Calculated properties

1. AgCu$_{2}$PS$_{4}$ [Pmn2$_{1}$]: revPBE0 calculated widest DOS gap near the Fermi level E$_{F}$ 3.189 eV, calculated energy separation between the highest filled and lowest empty states 3.189 eV
2. Ag$_{3}$PSe$_{4}$ [Pmn2$_{1}$]: TASK calculated widest DOS gap near the Fermi level E$_{F}$ 1.430 eV, calculated energy separation between the highest filled and lowest empty states 1.430 eV
3. Ba2LaRuO6 [R-3]: MS0 (remark: not the ground state) calculated widest DOS gap near the Fermi level E$_{F}$ 0.975 eV, calculated energy separation between the highest filled and lowest empty states 0.975 eV
4. Hf$_{3}$ZrS$_{6}$Se$_{2}$ [P3m1], neutral Zr on the Hf site (site 3 of 3), 36-atom cell: r²SCAN+D3(BJ) calculated widest DOS gap near the Fermi level E$_{F}$ 0.829 eV, calculated energy separation between the highest filled and lowest empty states 0.829 eV
5. Ca$_{2}$AlBiO$_{6}$ [P2$_{1}$/c], Mo substitutional on Bi, 1 in 4: hybrid DFT (HSE06) calculated widest DOS gap near the Fermi level E$_{F}$ 2.046 eV, calculated energy separation between the highest filled and lowest empty states 0.985 eV, total spin magnetic moment of the cell 1 μ_B, maximum local spin moment 0.178 μ_B
6. Al$_{6}$N$_{5}$As [R3], Se substitutional on As, 1 in 4: hybrid DFT (HSE06) calculated widest DOS gap near the Fermi level E$_{F}$ 3.176 eV, calculated energy separation between the highest filled and lowest empty states 0.000 eV
7. Ga$_{7}$BAs$_{4}$Sb$_{4}$ [P1], neutral As on the Sb site (site 2 of 4), 32-atom cell: hybrid DFT (HSE06) calculated widest DOS gap near the Fermi level E$_{F}$ 0.552 eV, calculated energy separation between the highest filled and lowest empty states 0.552 eV
8. Ga6Al2NP7 [Pm], neutral H interstitial, 32-atom cell: DFT (PBEsol) calculated widest DOS gap near the Fermi level E$_{F}$ 0.657 eV, calculated energy separation between the highest filled and lowest empty states 0.000 eV
9. w-BN [P63mc], Cl substituting for N, 4.17% Cl: DFT (r2SCAN) (remark: doubtful: the cell's symmetry or starting geometry may have kept it from a lower structure) calculated widest DOS gap near the Fermi level E$_{F}$ 4.272 eV, calculated energy separation between the highest filled and lowest empty states 0.000 eV; vs lab value: undoped BN (hexagonal, P63/mmc): band gap = 6.4 eV (approximate)
10. LiCdPSe4 [I-4], neutral Cd-on-Li antisite, 35-atom cell: hybrid DFT (HSE06) calculated widest DOS gap near the Fermi level E$_{F}$ 2.560 eV, calculated energy separation between the highest filled and lowest empty states 0.000 eV
11. CaNi$_{4}$O$_{8}$ [R$\bar{3}$m], P substitutional on O (site 2 of 2), 12.5% P: N12-SX (remark: doubtful: the cells may differ in a second way, such as a distortion that only some of them made, so their differences needn't come from the stated change) calculated widest DOS gap near the Fermi level E$_{F}$ 1.869 eV, calculated energy separation between the highest filled and lowest empty states 1.869 eV, maximum local spin moment 0.742 μ_B
12. Ga$_{2}$PSb [I$\bar{4}$2d]: hybrid DFT (HSE06) calculated widest DOS gap near the Fermi level E$_{F}$ 1.603 eV, calculated energy separation between the highest filled and lowest empty states 1.603 eV
13. TaCoCuAl [F-43m], Ir substituting for Co, 1 in 8: hybrid DFT (HSE06) calculated widest DOS gap near the Fermi level E$_{F}$ 0.355 eV, calculated energy separation between the highest filled and lowest empty states 0.355 eV
14. beta-Mg$_{2}$SiO$_{4}$: DFT (PBEsol) calculated widest DOS gap near the Fermi level E$_{F}$ 4.591 eV, calculated energy separation between the highest filled and lowest empty states 4.591 eV; vs lab value: Mg2SiO4 (forsterite, Pnma): band gap = 7.8 eV
15. InAl6Sb7 [R3m], neutral Al vacancy (site 6 of 6), 42-atom cell: hybrid DFT (HSE06) (remark: doubtful) calculated widest DOS gap near the Fermi level E$_{F}$ 0.754 eV, total spin magnetic moment of the cell 0.500 μ_B, maximum local spin moment 0.134 μ_B
16. K$_{3}$TaSeTe$_{3}$ [R3m]: r²SCAN0 calculated widest DOS gap near the Fermi level E$_{F}$ 2.934 eV, calculated energy separation between the highest filled and lowest empty states 2.934 eV
17. AgTe$_{3}$I [Pmna], As substitutional on Te (3-fold site), 1 in 24: mBEEF calculated widest DOS gap near the Fermi level E$_{F}$ 1.136 eV, calculated energy separation between the highest filled and lowest empty states 0.000 eV
18. Hf$_{3}$ZrO$_{8}$ [C2/m], neutral O-site vacancy (site 1 of 3), 36-atom cell: r²SCAN+rVV10 calculated widest DOS gap near the Fermi level E$_{F}$ 2.717 eV, calculated energy separation between the highest filled and lowest empty states 1.282 eV
19. CaF2 [Pnma], Sr substituting for Ca, 1 in 8: r²SCAN+SOC calculated widest DOS gap near the Fermi level E$_{F}$ 8.395 eV, calculated energy separation between the highest filled and lowest empty states 8.395 eV; vs lab value: undoped CaF2 (fluorite, Fm-3m): band gap = 12.11 eV (298 K)
20. Sr$_{2}$V$_{2}$O$_{7}$ [P$\bar{1}$], neutral O-site vacancy (site 1 of 7), 44-atom cell: hybrid DFT (HSE06) calculated widest DOS gap near the Fermi level E$_{F}$ 2.140 eV, calculated energy separation between the highest filled and lowest empty states 2.140 eV, total spin magnetic moment of the cell 2 μ_B, maximum local spin moment 0.741 μ_B
21. MgPb$_{3}$S$_{2}$Se$_{2}$ [R3m], Bi substitutional on Pb (next to 6 S), 1 in 12: revTPSS calculated widest DOS gap near the Fermi level E$_{F}$ 0.238 eV, calculated energy separation between the highest filled and lowest empty states 0.000 eV
22. InGaPSb [Pmm2], neutral Sb-on-Ga antisite (next to 2 P and 2 Sb), 32-atom cell: hybrid DFT (HSE06) calculated widest DOS gap near the Fermi level E$_{F}$ 0.611 eV, calculated energy separation between the highest filled and lowest empty states 0.611 eV
23. shortite Na$_{2}$Ca$_{2}$C$_{3}$O$_{9}$, Cl substitutional on O (site 3 of 4), 2.78% Cl: r²SCAN+D3(BJ) calculated widest DOS gap near the Fermi level E$_{F}$ 2.280 eV, calculated energy separation between the highest filled and lowest empty states 2.280 eV; vs lab value: undoped Na2Ca2C3O9 (Amm2): optical gap = 6.05 eV (powder, UV cutoff edge in diffuse reflectance)
24. Cd$_{5}$SSe$_{4}$ [I$\bar{4}$], neutral Se interstitial, 30-atom cell: PBE0 calculated widest DOS gap near the Fermi level E$_{F}$ 2.001 eV, calculated energy separation between the highest filled and lowest empty states 2.001 eV